Computed values

compound	space group	system	lab value	functional	remark	result
barium lanthanum aluminum oxide BaLaAlO₄	I4mm, No. 107	-	-	PBEsol	-	bulk modulus B_0 147 GPa
cubic barium stannate	-	-1% uniaxial strain along [111]	unstrained BaSnO3 (Pm-3m): density 7.24 g/cm³; unstrained BaSnO3 (perovskite, Pm-3m): a = 4.12 Å	PBEsol	-	unit cell dimension a 4.121 Å; theoretical density 7.215 g/cm3; mean nearest-neighbor separation 2.229 Å; smallest first-neighbour distance of barium 2.902 Å; maximum distance from Ba to its first-shell neighbors 2.926 Å; ⟨ε_⊥⟩ 0.244 %
rutile tin dioxide	P4₂/mnm, No. 136	-0.8% biaxial strain in the (001) plane	unstrained SnO2 (P42/mnm): electron mass 0.3 m_e (density-of-states)	r2SCAN	-	electron effective mass m* 0.22 m_e
HP3-silicon disulfide	-	-	a = 5.42, c = 8.718 Å (X-ray diffraction); SiS2 (Ibam): density 2020 kg/m³ (298 K)	PBEsol	-	unit cell dimension a 5.491 Å; c 8.618 Å; theoretical density 2.357 g/cm3; mean nearest-neighbor separation 2.140 Å
L10 NiFe	P4/mmm, No. 123	started as Cmmm	Fe0.5Ni0.5 (alloy, Fm-3m): saturation moment per atom 1.69 μB (experimental value quoted from Swartzendruber et al.)	LDA	-	magnetic moment 1.63 μB per atom
NbWS4	-	sheet, +1% biaxial strain in its plane	-	LDA	-	WF 6.20 eV
lanthanum yttrium chromium oxide LaYCr₂O₆	R3, No. 146	at 5 GPa	-	PBE	-	V/N 11.3 Å3/atom
L12 PtFe₃	Pm3̄m, No. 221	-	a = 3.727 Å (Cu3Au type (L1_2))	PBE	-	unit cell dimension a 3.746 Å; theoretical density 11.46 g/cm3; mean nearest-neighbor separation 2.649 Å
B₈N₇P	Cm, No. 8	-1.6% uniaxial strain along [100]	-	PBE	-	total energy per atom referenced to zero strain 4.331 meV atom⁻¹; uniaxial stress (tension positive) -12.90 GPa
tantalum vanadium sulfide TaVS₅	I4mm, No. 107	at 4 GPa	-	vdW-DF-C09	doubtful: it relaxed to a cell whose proportions differ from the given one's by over 8%	V/N 27.7 Å3/atom
Sc-Ga-Al compound Sc₂GaAl	Cmmm, No. 65	+2.4% biaxial strain in the (100) plane, other dimensions held	-	optB86b-vdW	-	DOS within ~0.2 eV of E_F 0.675 states/eV per atom; mean Fermi velocity ⟨v_F⟩ 3.087 10⁵ m/s
Ti₃SeS₂	P6̄m2, No. 187	+1% uniaxial strain along [0001], other dimensions held	-	PBEsol	doubtful	DOS within ~0.2 eV of E_F 0.222 states/eV per atom
tungsten vanadium oxide WV₃O₈	Cmmm, No. 65	-	-	PBE	-	ΔE_f -2.28 eV atom⁻¹
WMoSeTe3	P3m1	-2% biaxial strain in the (0001) plane	-	rev-vdW-DF2	-	V/N 23.4 Å3/atom
Sn₂GeSiO₈	Cmmm, No. 65	+3% biaxial strain in the (001) plane	-	MACE-MPA-0 (machine-learned potential)	-	total energy per atom referenced to zero strain 18.01 meV atom⁻¹; ⟨σ_∥⟩ (tension positive) 8.445 GPa
gallium(III) sulfide (Ga₂S₃)	R3̄c, No. 167	+3.6% biaxial strain in the (0001) plane	-	CHGNet 0.3.0 (machine-learned potential)	-	lowest zone-center optical phonon frequency (negative if imaginary) 36.02 cm⁻¹
cesium vanadium bromide CsVBr₃	P6₃/mmc, No. 194	+4.5% biaxial strain in the (10-10) plane, other dimensions held	unstrained CsVBr3 (P63/mmc): ordered moment 1.87 μB (for V, neutron diffraction)	PBEsol	not the ground state	highest spin magnetic moment among all atomic sites 2.499 μB; total energy per atom referenced to zero strain 13.63 meV atom⁻¹; ⟨σ_∥⟩ (tension positive) 1.395 GPa
NbMnN	I41md	+2% biaxial strain in the (001) plane, other dimensions held	-	PBEsol	-	DOS within ~0.2 eV of E_F 0.639 states/eV per atom; highest spin magnetic moment among all atomic sites 2.207 μB; total energy per atom referenced to zero strain 15.38 meV atom⁻¹; ⟨σ_∥⟩ (tension positive) 10.37 GPa
YCrCo8Si4	I4/mcm	-	-	PBE	-	V/N 12.3 Å3/atom
α-copper(I) tetrachloroaluminate	-	-0.5% uniaxial strain along [001]	-	MACE-MPA-0+D3(BJ) (machine-learned potential)	-	total energy per atom referenced to zero strain 0.025 meV atom⁻¹; uniaxial stress (tension positive) -0.067 GPa
Al6N5P	Cm	-	-	SevenNet-0 (machine-learned potential)	-	lowest zone-center optical phonon frequency (negative if imaginary) 129.4 cm⁻¹
NbTa2MoC4	Cmm2	-	-	MACE-MPA-0 (machine-learned potential)	-	Hill-averaged shear modulus G_H 105.9 GPa; isotropic Young's modulus in the Voigt–Reuss–Hill (VRH) scheme 287.4 GPa
Pb2ZrTiO6	P4/mmm	-	-	PBE	doubtful	electron effective mass m* 0.28 m_e
barium zirconium indium carbide Ba₃Zr₃In₂C₂	P4̄m2, No. 115	-	-	r2SCAN	-	V/N 26.0 Å3/atom
AlGa3N2Sb2	Cm	-	-	PBEsol	-	first-shell ⟨d⟩ at the Al site 1.926 Å
CaMnSi	P4/nmm	+1.5% uniaxial strain along [001]	unstrained CaMnSi (P4/nmm): ordered moment 2.84 μB (powder, for Mn, neutron diffraction)	LDA	-	DOS within ~0.2 eV of E_F 0.744 states/eV per atom; spin polarization around the Fermi energy -4.03 %; highest spin magnetic moment among all atomic sites 1.891 μB
barium strontium zirconium oxide BaSrZr₂O₆	Fm3̄m, No. 225	-	-	PBE	doubtful	orientationally averaged effective hole mass (harmonic average) 1.264 m_e
In₃GaP₃Sb	Pm, No. 6	-	-	PBEsol	-	unit cell dimension a 7.263 Å; cell length b 4.173 Å; c 7.301 Å; theoretical density 5.005 g/cm3; mean nearest-neighbor separation 2.499 Å; conventional-cell β 109.4 degrees
RhSe2	P-3m1	-	-	optB86b-vdW	doubtful: it includes the strain energy of another functional's geometry	ΔE_f -0.38 eV atom⁻¹
In₆Se₅S	-	freestanding sheet, -1% biaxial strain in its plane	-	MS2	-	EA 4.14 eV
Ti₆CN₅	P2/m, No. 10	-1.5% uniaxial strain along [010]	-	PBEsol	-	calculated band gap 0.00 eV
BiPd	P21/c	-	BiPd (sobolevskite, P63/mmc): density 11.88 g/cm³ (X-ray density)	r2SCAN	-	theoretical density 12.19 g/cm3; mean nearest-neighbor separation 2.865 Å; unit cell dimension a 5.648 Å; cell length b 10.80 Å; c 5.723 Å; conventional-cell β 99.88 degrees